Calculated properties

WPt4Cu3 in I4/mmm | r2SCAN | mean atomic volume 14.0 Å3/atom
Be3CdHg3S7 in R3m | r2SCAN | mean atomic volume 20.6 Å3/atom
Ca3Mg in Cmcm, +0.75% [001] uniaxial strain | r2SCAN | mean atomic volume 38.3 Å3/atom
KAg2PCl6 in R3, +2% (0001) biaxial strain | HSE06 | mean atomic volume 32.2 Å3/atom
Sn3Pb3S2Te4 in Pm, +1% uniaxial strain along [100] | HSE06 | mean atomic volume 31.3 Å3/atom
LaInTeSe in R3m | PBEsol | mean atomic volume 32.7 Å3/atom
Co3Ga2Ge in Cmmm, ferromagnetic (100) planes stacked antiferromagnetically | PBEsol | mean atomic volume 11.6 Å3/atom
stannite-type Cu2ZnSiTe4, +0.8% (001) biaxial strain | HSE06 | mean atomic volume 27.1 Å3/atom
Cs3AuGe4 in Pmmn, -0.5% [010] uniaxial strain | PBEsol | mean atomic volume 35.2 Å3/atom [experiment: unstrained Cs3AuGe4 (Pmmn): volume 35.69 Å³/atom (diffraction)]
C4H6N4O3S2 in P-1, at 4 GPa | PET-MAD-S 1.6+D3(BJ) (machine-learned potential) | mean atomic volume 9.0 Å3/atom [experiment: C4H6N4O3S2 (P-1) at ambient pressure: volume 10.81 Å³/atom (100 K, diffraction)]
AgCuHgSnSe4 in C2 | PBEsol | mean atomic volume 25.8 Å3/atom
FePt2Ni in P4/mmm, +1.5% (001) biaxial strain | PBEsol | mean atomic volume 13.3 Å3/atom
Al3In2P2Sb3 in Cm | r2SCAN | mean atomic volume 27.7 Å3/atom
tin monotelluride in I4/mmm | LDA | mean atomic volume 30.6 Å3/atom [experiment: SnTe (Fm-3m): volume 31.11 Å³/atom (diffraction)]
Ti2ZnN MAX phase | r2SCAN | mean atomic volume 13.0 Å3/atom
orthorhombic Sr2Ge in Pnma | PBEsol | mean atomic volume 32.5 Å3/atom [experiment: volume 33.67 Å³/atom (diffraction)]